Task: estimate the PET-OMat-S (machine-learned potential) result for tetragonal Ti4NiP [P4/mcc, no. 124] ((100) biaxial strain, ε = -0.75%).
Answer: energy relative to the unstrained cell 1.042 meV/atom and mean in-plane stress, positive in tension -1.515 GPa

Q: What does PBE give for AuAg2In [P3m1] (remark: doubtful)?
A: The density of states at the Fermi level is 0.267 states/eV per atom and the mean Fermi velocity is 9.176 10⁵ m/s.

Q: What does PET-OMat-S+D3(BJ) (machine-learned potential) give for tetragonal SrCu2B2O6 [I4/mcm, no. 140] ((100) biaxial strain, ε = +3%) (remark: not the ground state)?
A: The energy relative to the unstrained cell is 10.24 meV/atom and the mean in-plane stress, positive in tension is 4.237 GPa.

Q: What does CHGNet 0.3.0 (machine-learned potential) give for cubic Mg3Al [Pm-3m, no. 221]?
A: The bulk modulus is 43 GPa.

Q: What does PET-OMat-S (machine-learned potential) give for VNbC [P2/m] (remark: without LO-TO splitting)?
A: The top optical phonon is 715 cm-1.

Experiment gives ZrTiO4 (Pbcn) a formation enthalpy of -2024.1 kJ/mol (298 K).
Task: estimate the PBEsol result for tetragonal ZrTiO4 [I-4m2, no. 119].
Answer: energy of formation -3.31 eV/atom

Q: What does SCAN give for orthorhombic WGeSi [Cmcm, no. 63] (+1.6% strain along the [100] axis, no transverse cell relaxation) (remark: doubtful)?
A: The density of states within about 0.2 eV of the Fermi level is 0.091 states/eV per atom.

Q: What does LDA give for monoclinic Fe2MnNi [P2/m, no. 10]?
A: The net moment is 0.38 μB/atom.

Experimentally, GeO2 (rutile-type, P42/mnm) has a highest zone-centre phonon of 873 cm⁻¹ (300 K, micro-Raman spectroscopy).
Task: estimate the PBE result for hexagonal GeO2 [P6_322, no. 182] (remark: without LO-TO splitting).
Answer: top optical phonon 1025 cm-1

Task: estimate the r²SCAN result for tetragonal TiNbCuAl5 [P4/mmm, no. 123] ((001) in-plane biaxial strain of +2%, no out-of-plane cell relaxation).
Answer: mean distance to the nearest neighbour 2.739 Å, shortest distance from Nb to its first shell of neighbours 2.739 Å and longest distance from Nb to its first shell of neighbours 2.937 Å

Q: What does r²SCAN give for orthorhombic Mg3Zn5Te8 [Pmm2, no. 25] (Pmm2 atomic arrangement with 54% mixed pairs)?
A: The lattice constant a is 4.404 Å, the lattice constant b is 17.65 Å, the lattice constant c is 6.270 Å, the density is 4.841 g/cm³ and the mean distance to the nearest neighbour is 2.681 Å.

Task: estimate the TPSS result for tetragonal Sn2Ge5Si [I-42m, no. 121].
Answer: calculated band gap 0.00 eV